Simulation summary

In experiments on GaTb4SbS9 (Aea2), the band gap is 2.44 eV (orthorhombic). Calculations on GaTb4SbS9 (Aea2) (single point on the r2SCAN geometry) with G₀W₀@HSE06 (remark: 4f levels left out) yield a calculated minimum direct band gap of 3.71 eV.
With r2SCAN0, we obtain for CdBi2S4 (C2/m) (at the r2SCAN+rVV10 geometry) a calculated minimum direct band gap of 2.96 eV.
Experiment gives ZnGeP2 (I-42d) a smallest direct gap of 2.37 eV (chalcopyrite, 300 K, A transition, pseudodirect material). With DFT-HSE06, we obtain for chalcopyrite ZnGeP2 (I-42d) a calculated minimum direct band gap of 2.08 eV.
In the lab, ZrCuRbS3 (Cmcm) shows a band gap of 1.44 eV (diffuse reflectance). Calculations on ZrCuRbS3 (Cmcm) (single point on the r2SCAN geometry) with GLLB-SC yield a calculated minimum direct band gap of 1.76 eV.
With G₀W₀@r2SCAN, plus r2SCAN's shift by spin-orbit coupling, we obtain for Cd4As2I3 (Pa-3) (on the r2SCAN+rVV10 structure) a calculated minimum direct band gap of 2.31 eV.
Calculations on PbLi2GeS4 (I-42m) (single point on the r2SCAN geometry) with HISS yield a calculated minimum direct band gap of 3.42 eV.
When In2Zn2S5 (R3m) is measured, the band gap is 2.5 eV (IIIa, 300 K, direct, E perpendicular to c, reflection). Calculations on In2Zn2S5 (R3m) with r2SCANh yield a calculated minimum direct band gap of 0.81 eV.
Experimentally, Pb2RbCl5 (P21/c) has a band gap of 4.83 eV (monoclinic). With vdW-DF-cx, we obtain for Pb2RbCl5 (P2_1/c) a calculated minimum direct band gap of 3.71 eV.